Computed values

When NbBr2Cl2 [Immm] is calculated with r2SCAN+D4, the net magnetic moment μ is 0.00 μ_B/atom.
When Sr2CaAlO4F [Fmmm] is calculated with HSE06, the calculated lowest direct bandgap is 6.47 eV, the crystallographic density Dx is 4.47 g cm⁻³ and the energy relative to the most stable decomposition products is 27 meV/atom.
When LiFe2O2N [Cmc2_1] is calculated with PBE, the V/N is 11.4 Å^3/atom.
When BaMoO3Br2 [Cm] is calculated with r2SCAN+rVV10, the net magnetic moment μ is 0.00 μ_B/atom.
We ran HSE06 on Bi2InO4Cl [P4/mmm] and found that its calculated E_gap is 2.53 eV.
When Ra2CdWO6 [Fm-3m] is calculated with PBEsol, harmonic, the lowest Γ-point optical phonon frequency (PBEsol, negative if imaginary) is 64 1/cm, the highest zone-centre vibrational frequency in PBEsol neglecting LO–TO splitting is 807 1/cm, the min ωph(q) over cell-doubling q (PBEsol, < 0 if imaginary) is 60 1/cm, the most negative phonon frequency (PBEsol, 0 if no imaginary modes) is 0 1/cm, the upper edge of the PBEsol phonon spectrum is 807 1/cm and the mean vibrational frequency calculated with the PBEsol functional is 272 1/cm.
We ran HSE06 on BrCl [P-1] and found that its calculated E_gap is 2.30 eV.
When LiBi2FeS5 [C2/m] is calculated with r2SCAN, the formation energy is -0.59 eV atom⁻¹.
When pyrite CuTe2 is calculated with HSE06, the calculated E_gap is 0.00 eV. Experiment gives CuTe2 (Pa-3) a band gap of 0 eV (a metal, no gap).
We ran r2SCAN on IrS2 [Pbcn] and found that its V/N is 16.7 Å^3/atom. When IrS2 (Pnma) is measured, the volume is 16.54 Å³/atom (diffraction).
When K2PH2 [Imm2] (start: HSE06) is calculated with G0W0@HSE06, the minimum direct G0W0 band gap (HSE06 starting point) is 3.00 eV and the Eg^dir − Eg (HSE06+G0W0) is 0.00 eV.
We ran r2SCAN on AgAsP2S6 [Pc] and found that its formation energy is -0.19 eV atom⁻¹.
When Hf3Se2S4 [P-3m1] is calculated with r2SCAN+rVV10, the crystallographic density Dx is 6.51 g cm⁻³, the energy relative to the most stable decomposition products is 6 meV/atom and the energy of cohesion is 5.91 eV atom⁻¹.
When CuInSe2 [Pna2_1] is calculated with r2SCAN, the net magnetic moment μ is 0.00 μ_B/atom.
We ran HSE06 on CaAl2ThO6 [P2_1/m] and found that its calculated lowest direct bandgap is 6.52 eV, its crystallographic density Dx is 6.70 g cm⁻³ and its energy relative to the most stable decomposition products is 41 meV/atom.
We ran r2SCAN+U on Zn2FeWO6 [P1] and found that its V/N is 10.9 Å^3/atom.